Computed values

crystal  symmetry  system  observed  functional  result
hexagonal WPb2  P6222, no. 180  -  -  PBE  lattice constant a 5.572 Å; unit cell dimension c 7.632 Å; density ρ 14.52 g/cc; average nearest-neighbour interatomic distance 2.996 Å; closest atom–atom distance 2.996 Å
rhombohedral HfTi4N5  R-3m, no. 166  Pb-for-Hf substitution (Pb_Hf), 1 in 4  -  r2SCAN  lattice constant a 3.062 Å; unit cell dimension c 37.52 Å; mean distance between the dopant and its 6 nearest neighbours 2.389 Å; relative change in volume per atom 2.263 %
monoclinic RbBSe3  P21/c, no. 14  -  a = 7.279, b = 12.385, c = 6.169 Å (X-ray diffraction, on the paper's own axes)  PBEsol  lattice constant a 7.216 Å; b 12.27 Å; unit cell dimension c 6.160 Å; density ρ 4.205 g/cc; average nearest-neighbour interatomic distance 2.335 Å; lattice parameter β (conventional cell) 105.2 °
Sb4S3Te3  P1  -  -  PBE+D3(BJ)  lattice constant a 4.080 Å; b 7.042 Å; unit cell dimension c 9.930 Å
MoSi7C8  R3m  N substituting for C (site 1 of 8), 12.5% N  -  PBE  lattice constant a 3.085 Å; unit cell dimension c 62.26 Å; mean distance between the dopant and its 4 nearest neighbours 1.909 Å; relative change in volume per atom -1.018 %
MoO3-II  -  N-for-O substitution (N_O) (2-fold site), 8.33% N  -  rev-vdW-DF2  lattice constant a 3.945 Å; b 3.716 Å; unit cell dimension c 7.235 Å; average distance from the impurity site to its closest neighbour 1.808 Å; relative change in volume per atom 0.989 %
TiSi2  -  (001) film, about 7 Å thick  -  PBEsol  lattice constant a 3.518 Å; b 13.35 Å; average nearest-neighbour interatomic distance 2.454 Å; z_max − z_min of the atomic positions 5.534 Å
trigonal VSiC2  P3m1, no. 156  -  -  PBE  lattice constant a 3.122 Å; unit cell dimension c 5.276 Å
monoclinic Cu2InAlO4  C2/m, no. 12  -  -  PBE  lattice constant a 11.65 Å; b 3.097 Å; unit cell dimension c 5.490 Å; lattice parameter β (conventional cell) 98.23 °
NbMoN2  P3m1  Ta substituting for Nb (site 2 of 2), 1 in 8  -  PBE  lattice constant a 2.901 Å; unit cell dimension c 11.52 Å; mean distance between the dopant and its 6 nearest neighbours 2.250 Å; relative change in volume per atom 0.040 %
GeSi9  I-4  Al substituting for Ge, 1 in 4  -  r2SCAN  lattice constant a 8.647 Å; unit cell dimension c 5.462 Å; mean distance between the dopant and its 4 nearest neighbours 2.432 Å; relative change in volume per atom 0.381 %
R8 Ge  -  -  Ge (diamond, Fd-3m): density 5.32 g/cm³ (298 K)  PBE  lattice constant a 10.02 Å; unit cell dimension c 5.968 Å; density ρ 5.579 g/cc; average nearest-neighbour interatomic distance 2.511 Å; smallest separation between two non-hydrogen atoms 2.506 Å
rhombohedral B2AsSb  R3m, no. 160  -  -  LDA  lattice constant a 3.519 Å; unit cell dimension c 17.27 Å
monoclinic Ga5As4Sb  Cm, no. 8  -  -  LDA  lattice constant a 6.986 Å; b 4.034 Å; unit cell dimension c 16.64 Å
marcasite-type RuSb2  Pnnm, no. 58  Sn-for-Sb substitution (Sn_Sb), 1 in 16  -  PBEsol  lattice constant a 5.976 Å; b 6.655 Å; unit cell dimension c 3.174 Å; mean distance between the dopant and its 6 nearest neighbours 2.873 Å; relative change in volume per atom 0.200 %
rhombohedral PtTe  R-3m, no. 166  -  a = 3.958, c = 19.819 Å (295 K, powder X-ray diffraction)  PBEsol  lattice constant a 3.962 Å; unit cell dimension c 19.85 Å
chalcopyrite MgSnAs2  -  In-for-Sn substitution (In_Sn), 1 in 8  -  PBE  lattice constant a 6.128 Å; unit cell dimension c 12.18 Å; mean distance between the dopant and its 4 nearest neighbours 2.666 Å; relative change in volume per atom -0.014 %
ZrTiS3Se  P3m1  Cl substituting for Se, 1 in 4  -  r2SCAN+D3(BJ)  lattice constant a 3.577 Å; unit cell dimension c 11.69 Å; mean distance between the dopant and its 3 nearest neighbours 2.576 Å; relative change in volume per atom -0.313 %
HfTi2VO8  P2/m  -  -  PBEsol  lattice constant a 4.617 Å; b 3.003 Å; unit cell dimension c 9.251 Å
Mg2SnSiN4  I-4  -  -  LDA  lattice constant a 4.670 Å; unit cell dimension c 8.755 Å
trigonal MgCdZn2S4  P3m1, no. 156  under +1.5% of biaxial strain in the (0001) plane  -  PBEsol  lattice constant a 3.970 Å; unit cell dimension c 12.74 Å
tetragonal HfZrSi2O8  I-4m2, no. 119  N-for-O substitution (N_O) (site 1 of 2), 12.5% N  -  PBE  lattice constant a 6.689 Å; unit cell dimension c 6.060 Å; average distance from the impurity site to its closest neighbour 1.727 Å; relative change in volume per atom 1.901 %
orthorhombic Pb3S2Se  Imm2, no. 44  -  -  PBE  lattice constant a 4.296 Å; b 18.21 Å; unit cell dimension c 4.321 Å; density ρ 7.513 g/cc; average nearest-neighbour interatomic distance 2.962 Å; closest atom–atom distance 2.935 Å
monoclinic IrPt2PdSi4  Pm, no. 6  -  -  PBE  lattice constant a 5.558 Å; b 3.584 Å; unit cell dimension c 6.037 Å; lattice parameter β (conventional cell) 90.41 °
ZnGeAs2  -  slab model of the (110) surface, about 8 Å thick  -  LDA  lattice constant a 6.812 Å; b 6.812 Å; average nearest-neighbour interatomic distance 2.383 Å; z_max − z_min of the atomic positions 6.648 Å
cubic NaH  Fm-3m, no. 225  -  a = 4.89 Å (rock salt), density 1.38 g/cm³ (rock salt, direct determination)  r2SCAN  lattice constant a 4.795 Å; density ρ 1.446 g/cc; average nearest-neighbour interatomic distance 2.398 Å; closest atom–atom distance 2.398 Å
hexagonal WN  P-6m2, no. 187  O-for-N substitution (O_N), 1 in 18  -  r2SCAN  lattice constant a 2.858 Å; unit cell dimension c 2.937 Å; mean distance between the dopant and its 6 nearest neighbours 2.332 Å; relative change in volume per atom 1.337 %
diamond cubic Si  -  P on a lattice site (P_Si), 6.25% P  -  PBEsol  lattice constant a 5.409 Å; mean distance between the dopant and its 4 nearest neighbours 2.357 Å; relative change in volume per atom -1.425 %
monoclinic Bi2Sb2SeTe5  Cm, no. 8  -  -  PBEsol  lattice constant a 20.19 Å; b 4.278 Å; unit cell dimension c 7.427 Å; density ρ 7.184 g/cc; average nearest-neighbour interatomic distance 2.989 Å; lattice parameter β (conventional cell) 96.66 °
monoclinic NaAgTa2S6  C2/m, no. 12  Ti-for-Ta substitution (Ti_Ta), 1 in 6  -  PBE  lattice constant a 14.44 Å; b 3.414 Å; unit cell dimension c 7.849 Å; mean distance between the dopant and its 8 nearest neighbours 2.570 Å; relative change in volume per atom -0.740 %
tetragonal MgGePb2N4  I-4, no. 82  Li-for-Ge substitution (Li_Ge), 1 in 4  -  PBEsol  lattice constant a 5.011 Å; unit cell dimension c 9.597 Å; mean distance between the dopant and its 4 nearest neighbours 2.076 Å; relative change in volume per atom -0.943 %
1T-SnSSe  -  -  -  PBE+D3(BJ)  lattice constant a 3.749 Å; unit cell dimension c 5.895 Å; density ρ 5.317 g/cc; average nearest-neighbour interatomic distance 2.640 Å; average interlayer distance d 5.895 Å